First-principles data

Q: What does PBE0 give for Ge₄S₂TeSe (space group Pm, No. 6)?
A: The theoretical widest gap near the Fermi level is 1.678 eV and the theoretical gap between filled and empty levels is 1.678 eV.

Task: estimate the DFT (PBEsol) result for hexagonal NbB₂(112̄0) (thickness t = 10.8 Å) (remark: doubtful).
Answer: density of states within about 0.2 eV of the Fermi level 0.328 states/eV per atom

Q: What does PW91 give for Ti₃F₆Br₄Cl₂ (space group C2/m, No. 12) (remark: doubtful: it includes the strain energy of another functional's geometry)?
A: The energy of formation is -2.37 eV/atom.

Q: What does DFT (PBE) give for Al₅GaP₆ (space group P31m, No. 157)?
A: The energy of formation is -0.60 eV/atom.

Q: What does PET-OMat-S (machine-learned potential) give for a neutral N vacancy (next to 1 Al) in InAlN2 (space group R3m) (28-atom cell, from the pure elements)?
A: The defect formation energy is 1.11 eV.

Q: What does PET-OMat-S (machine-learned potential) give for HfMoN₂ (space group P6̄m2, No. 187)?
A: The lowest optical phonon at the zone centre (negative if imaginary) is 154.1 cm⁻¹.

Task: estimate the RPBE result for As substituting for Ge (site 2 of 4) in Si8CGe7 (space group Amm2) (14.3% As).
Answer: density of states within about 0.4 eV of the Fermi level 0.142 states/eV per atom

Q: What does DFT (LDA) give for a neutral Se vacancy (site 4 of 4) in a sheet of GeSb2Se4 (28-atom cell) (remark: doubtful)?
A: The electron affinity is 4.72 eV.

Q: What does DFT (LDA) give for an atomically thin sheet of WSSe (space group R3m, No. 160) (1L nanosheet)?
A: The energy of formation is -0.78 eV/atom.

Q: What does PET-OMat-S+D3(BJ) (machine-learned potential) give for LaLuN₂ (space group P4/mmm, No. 123)?
A: The highest zone-centre vibration of the computed cell is 418.9 cm⁻¹.

Task: estimate the PET-OMat-S (machine-learned potential) result for bcc Sb.
Answer: shear modulus (Hill average) 17.27 GPa, Young's modulus (Hill average) 47.39 GPa, elastic constant C11 82.17 GPa, elastic constant C12 51.33 GPa, elastic constant C44 18.64 GPa and Poisson's ratio (Hill average) 0.372
Measurements on Sb (A7, R-3m) find a shear modulus of 20.7 GPa. Measurements on Sb (rhombohedral, R-3m) find a Young's modulus of 78 GPa. Measurements on Sb (α-As type, R-3m) find a Poisson's ratio of 0.25.

Q: What does BLYP give for oxygen-site phosphorus in β-TaNO (on 1 of 8 sublattice sites)?
A: The net spin moment of the cell is 1 μB and the largest spin moment on one atom is 0.467 μB.

Task: estimate the DFT (r2SCAN) result for L12 ScAl₃ (space group Pm3̄m, No. 221).
Answer: lattice constant a 4.086 Å
In the lab, ScAl3 (Pm-3m) shows a = 4.1 Å (Cu3Au type).

Task: estimate the hybrid DFT (HSE06) result for a sheet of SnPbSSe (remark: doubtful: it includes the strain energy of another functional's geometry).
Answer: energy of mixing from Sn2SSe and Pb2SSe as such sheets -2.424 meV/atom

Q: What does DFT (PBEsol) give for an atomically thin sheet of 6H-CdI₂ (space group P3̄m1, No. 164) (2-layer-thick film)?
A: The ionization energy is 6.28 eV.

Q: What does PBEsol+D3(BJ) give for an atomically thin sheet of Sn₂SiGeSe₄S₄?
A: The electron affinity is 5.56 eV.

Task: estimate the DFT (LDA) result for hexagonal MgB₂(112̄0) (thickness t = 9.1 Å).
Answer: density of states within about 0.2 eV of the Fermi level 0.267 states/eV per atom

Q: What does DFT (PBEsol) give for AgO₄I(110) (space group I4̄2m, No. 121) (thickness t = 14.7 Å)?
A: The theoretical band gap is 0.33 eV.
In the lab, bulk AgO4I (I41/a) shows a band gap of 1.69 eV (direct).

Task: estimate the PET-OMat-S (machine-learned potential) result for TiNbRu₄Al₂(101̄0) (space group R3̄m, No. 166) (thickness t = 3.7 Å).
Answer: surface energy 2.64 J/m2

Task: estimate the LAK result for TaTi₂NbO₈ (space group Pmmm, No. 47) (remark: doubtful: it includes the strain energy of another functional's geometry).
Answer: energy of mixing from TaNb3O8 and TaTi3O8 in the Pmmm structure -18.48 meV/atom

Task: estimate the MACE-MPA-0 (machine-learned potential) result for KNaTaNbO₆ (space group F4̄3m, No. 216).
Answer: energy of formation -2.69 eV/atom

Task: estimate the vdW-DF-C09 result for MgZn3O4 (space group P3m1).
Answer: theoretical smallest direct gap 1.304 eV
As measured, Mg0.25Zn0.75O (alloy, wurtzite, P63mc) has a band gap of 3.8 eV (film, 300 K, optical absorption).

Task: estimate the DFT (PBE) result for WReS₂Te₂ (space group Pm, No. 6) (remark: doubtful: it includes the strain energy of another functional's geometry).
Answer: energy of formation -0.21 eV/atom

Task: estimate the PW91 result for boron-site silicon in cubic BSb (on 1 of 16 sublattice sites).
Answer: theoretical widest gap near the Fermi level 0.423 eV and theoretical gap between filled and empty levels 0.000 eV

Task: estimate the DFT (PBEsol) result for germanium-site bismuth (2-fold site) in SnSi₃C₂Ge₂ (space group Pmm2, No. 25) (+3% biaxial strain in the (001) plane (indexed on the ordered cell), 12.5% Bi doping).
Answer: lattice constant a 3.222 Å, lattice constant b 8.071 Å, lattice constant c 5.406 Å, mean distance from the doped site to its 2 nearest neighbours 2.688 Å and change in volume per atom 2.488 %

Task: estimate the DFT (PBE) result for RbAsF6 (space group R-3).
Answer: energy of formation -2.43 eV/atom

Q: What does HSE06@PBE give for ordered GaSe₀.₅S₀.₅(100) (space group Pmn2₁, No. 31) (thickness t = 7.5 Å)?
A: The theoretical band gap is 2.07 eV.

Q: What does HSE06@PBE give for Sn₃Ge₂SiN₈ (space group Pm, No. 6)?
A: The theoretical widest gap near the Fermi level is 2.338 eV and the theoretical gap between filled and empty levels is 2.338 eV.

Q: What does DFT (PBEsol) give for AlN(112̄0) (thickness t = 11.0 Å)?
A: The electron affinity is 2.94 eV.
Experimentally, AlN (P63mc) has an electron affinity of 1.9 eV.

Task: estimate the PET-MAD-S 1.6 (machine-learned potential) result for Ga5P3As2 (space group R3m).
Answer: lowest optical phonon at the zone centre (negative if imaginary) 48.07 cm⁻¹

Task: estimate the HSEsol result for P substituting for O in anatase-type ZrO2 (space group I41/amd) (1 in 20).
Answer: theoretical widest gap near the Fermi level 1.863 eV, theoretical gap between filled and empty levels 1.863 eV, net spin moment of the cell 1 μB and largest spin moment on one atom 0.396 μB
Experimentally, ZrO2 (phase not stated) has a band gap of 5.8 eV (gate oxide).

Q: What does HSE06@PBE give for SnGe₂Si₃N₈ (space group C2, No. 5)?
A: The theoretical widest gap near the Fermi level is 3.793 eV and the theoretical gap between filled and empty levels is 3.793 eV.